DFT results

Task: estimate the HSE06 hybrid DFT result for tetragonal Cu2Mg2Ca (#139).
Answer: calculated band gap 0.00 eV

Task: estimate the r2SCAN meta-GGA result for rhombohedral Y2ScP (#166).
Answer: calculated band gap 0.00 eV

Task: estimate the r²SCAN+D3(BJ) result for trigonal In4N3As (#156) ([0001] axis strained uniaxially by -3.6%).
Answer: calculated band gap 0.00 eV

Task: estimate the r²SCANh result for trigonal PtNaRbC2 (#156).
Answer: calculated band gap 1.28 eV

Task: estimate the SCAN0 result for tetragonal MgCs2H4 (#139).
Answer: calculated band gap 5.00 eV

Task: estimate the DFT-LDA result for orthorhombic Al2InAs3 (#31).
Answer: calculated band gap 0.80 eV

Q: What does rev-vdW-DF2 give for trigonal Al2YGe2 (#164)?
A: The calculated band gap is 0.00 eV.

Q: What does TASK give for cubic GeO (germanium monoxide) (#198)?
A: The calculated band gap is 3.66 eV.

Q: What does HSE06 hybrid DFT give for trigonal Cd2RbCsP2 (#164)?
A: The calculated band gap is 0.87 eV.

Task: estimate the HISS result for monoclinic ZnB2O4 (zinc metaborate) (#15).
Answer: calculated band gap 7.74 eV

Task: estimate the r2SCAN meta-GGA result for orthorhombic CoMoVTi (#44).
Answer: calculated band gap 0.00 eV

When GaInCu2Te4 (alloy, I-42d) is measured, the band gap is 1.27 eV (film, optical absorption).
Q: What does r²SCAN0 give for tetragonal GaInCu2Te4 (#121) (+1% isotropic strain within the (001) plane)?
A: The calculated band gap is 1.49 eV.

Task: estimate the B3PW91 result for cubic NaTaF6 (sodium hexafluorotantalate) (#225).
Answer: calculated band gap 8.76 eV

Task: estimate the HSE06 hybrid DFT result for orthorhombic InScY2N4 (#65) (-2.4% isotropic strain within the (001) plane).
Answer: calculated band gap 1.82 eV

In the lab, unstrained NbCuO3 (C2/m) shows a band gap of 1.89 eV (powder, diffuse reflectance).
Task: estimate the HSE06 hybrid DFT result for monoclinic NbCuO3 (#12) (+1% isotropic strain within the (001) plane).
Answer: calculated band gap 2.32 eV

Q: What does M05-2X give for monoclinic Bi2S2Te (#12)?
A: The calculated band gap is 3.77 eV.

Q: What does GFN1-xTB (tight binding) give for hexagonal Zr2S (#194) ([0001] axis strained uniaxially by +0.75%)?
A: The calculated band gap is 0.00 eV.

Q: What does HSE06 hybrid DFT give for AgNi2VS4 (P-42m) (+2.4% uniaxial strain along [110]) (remark: doubtful)?
A: The calculated band gap is 1.26 eV.

Task: estimate the HISS result for orthorhombic Co2Gd2SiGe5 (#38).
Answer: calculated band gap 0.00 eV

Q: What does DD-PBE0 give for orthorhombic Sn2CaSrO6 (#38)?
A: The calculated band gap is 5.04 eV.

Task: estimate the HSE12s result for cubic V6GeSn (#200).
Answer: calculated band gap 0.00 eV

Task: estimate the HSE06 hybrid DFT result for MnMoN2 (P63/mmc) (remark: not the ground state).
Answer: calculated band gap 0.72 eV

Q: What does DD-PBE0 give for tetragonal SiS2 (silicon disulfide) (#137) (fixed GeS2 cell)?
A: The calculated band gap is 2.92 eV.

Measurements on Al2Te3 (phase not stated) find a band gap of 2.5 eV.
Q: What does TPSSh give for monoclinic Al2Te3 (aluminum telluride) (#8)?
A: The calculated band gap is 1.55 eV.

Q: What does TPSS give for tetragonal InMg3N3 (#123)?
A: The calculated band gap is 0.00 eV.

Task: estimate the r2SCAN meta-GGA result for tetragonal MoZrN (#129) ([110] axis strained uniaxially by +1%).
Answer: calculated band gap 0.00 eV

Q: What does HSE06 hybrid DFT give for scandium aluminate perovskite (#62)?
A: The calculated band gap is 6.61 eV.

In experiments on IrMo (Pmma), the band gap is 0 eV (a metal, no gap).
Q: What does HSEsol give for tetragonal IrMo (#123)?
A: The calculated band gap is 0.00 eV.

Q: What does r²SCANh give for orthorhombic AgScSrSe3 (#63)?
A: The calculated band gap is 1.84 eV.

Task: estimate the HSE06 hybrid DFT result for orthorhombic LiScBaSSe2 (#63).
Answer: calculated band gap 2.08 eV

Q: What does DFT (PBEsol) give for LaInO3 (P63/mmc) (+1.2% biaxial strain in the (0001) plane)?
A: The calculated band gap is 2.20 eV.

Task: estimate the HSE06 hybrid DFT result for tetragonal Ga3AgAs2Se2 (#115) (fixed AgAl3As2Se2 cell).
Answer: calculated band gap 1.00 eV